First-principles data

- monoclinic In2Sn5Bi2 (space group No. 12): r2SCAN+rVV10 magnetization M 0.0 μ_B/atom
- monoclinic Ba5Rh2 (space group No. 15): r2SCAN meta-GGA ΔEf -0.2 eV per atom
- full-Heusler Ni2TiSn: r2SCAN+rVV10 ΔEf -0.5 eV per atom [measured: formation enthalpy = -187 kJ/mol (298 K, direct reaction calorimetry)]
- tetragonal KCuO (space group No. 139), (110) facet: r2SCAN+rVV10 IP 2.8 eV
- orthorhombic Co2AlB2 (space group No. 65): r2SCAN meta-GGA shear modulus μ 118 GPa, E-modulus 303 GPa
- delafossite CuAlO2 (space group No. 166): HSE06 hybrid DFT magnetization M 0.0 μ_B/atom
- CrTeSe (space group P3m1): r2SCAN+rVV10 ρ 6.14 g cm⁻³, signed distance to the hull of all other phases (positive above) 75 meV per atom, crystal binding energy relative to isolated atoms 3.50 eV per atom, DOS(EF) 0.43 per eV per atom
- sulvanite Cu3VS4 (space group P-43m): HSE06 hybrid DFT calculated direct gap Eg^dir 2.37 eV
- orthorhombic ScPtGa (space group No. 62): r2SCAN meta-GGA shear modulus μ 39 GPa, E-modulus 106 GPa
- cubic Bi4Si3O12 (space group No. 220): G0W0@r2SCAN calculated G0W0 band gap 6.16 eV [measured: optical gap = 4.35 eV (single crystal, transmission cut-off wavelength)]
- orthorhombic Zr4CN (space group No. 74): r2SCAN meta-GGA (remark: the magnetic order is undecided) magnetization M 0.1 μ_B/atom
- β-Zn2V2O7: G0W0@r2SCAN calculated G0W0 band gap 3.77 eV
- CaSi2O5 (space group P-1): G0W0@r2SCAN calculated spin-orbit-corrected G0W0 minimum direct gap 8.54 eV, calculated offset of the smallest direct gap above the band gap in G0W0 with SOC 0.22 eV
- BiZn24Ga23O24N24 (space group Cm): r2SCAN meta-GGA ρ 6.01 g cm⁻³, crystal binding energy relative to isolated atoms 4.03 eV per atom
- cubic SrGeO3 (space group No. 221): HSE06 hybrid DFT calculated direct gap Eg^dir 2.73 eV, calculated band gap with SOC 2.00 eV [measured: smallest direct gap = 3.5 eV (cubic perovskite), band gap = 2.7 eV (cubic perovskite)]
- monoclinic SnTaO3 (space group No. 5), Al at an interstitial site: a hydrogen-like model (on r2SCAN's band mass) (remark: a hydrogen-like estimate) donor level below the CBM 0.00 eV, ionization energy of the deepest defect level, measured from the nearer band edge 0.01 eV
- cubic GdHO (space group No. 216): HSE06 hybrid DFT calculated direct gap Eg^dir 4.88 eV, calculated band gap with SOC 4.68 eV
- monoclinic VB3 (space group No. 12): r2SCAN meta-GGA shear modulus μ 252 GPa, E-modulus 580 GPa
- orthorhombic Mg3Mo2O9 (space group No. 62), (101) facet: r2SCAN meta-GGA surface energy 0.7 J/m2
- tetragonal Ti5Cu3 (space group No. 123), (110) facet: r2SCAN meta-GGA surface energy 1.9 J/m2
- ZrGeTe (space group P4/nmm): rev-vdW-DF2 ΔEf -0.8 eV per atom
- monoclinic YHfF7 (space group No. 4): DD-RSH-CAM with spin-orbit coupling calculated smallest vertical gap relative to the band gap Eg, both from DD-RSH-CAM 0.02 eV
- zinc blende MgSe (space group No. 216): r2SCAN+rVV10, without spin-orbit coupling, at 300 K electron density-of-states effective mass 0.22 m0, valence-band DOS effective mass 4.92 m0
- monoclinic PbGeS2 (space group No. 14): HSE06 hybrid DFT calculated direct gap Eg^dir 2.03 eV, calculated band gap with SOC 1.55 eV
- α-BeSO4, (100) facet: r2SCAN+rVV10 electron affinity (semilocal DFT) 1.98 eV, IE (semilocal DFT) 9.87 eV
- tetragonal MgZnSnO4 (space group No. 91): HSE06 hybrid DFT calculated electronic band gap 4.0 eV
- tetragonal Cs2MgBr4 (space group No. 139): a fit to the RPA's screening (on r2SCAN's bands) screening parameter 1.19 Å⁻¹
- monoclinic N2SeS2O2 (space group No. 15): r2SCAN+rVV10 B0 14 GPa
- orthorhombic BaNb2O6 (space group No. 20), (201) facet: r2SCAN meta-GGA surface energy 1.0 J/m2
- TaV2C2 (space group R-3m), interstitial N: r2SCAN meta-GGA binding energy of an extra nitrogen atom to the host lattice 1.13 eV, V(host + one N atom) − V(host) 3.0 Å^3, difference in total cell magnetic moment (with minus without one interstitial N atom) 0.00 μB
- Nb3GeC (space group Cmcm), (130) surface: r2SCAN meta-GGA surface energy 1.8 J/m2
- tetragonal HgPb3 (space group No. 123), (110) facet: r2SCAN meta-GGA NH3 adsorption energy ΔE_ads in the molecular state from r2SCAN -0.19 eV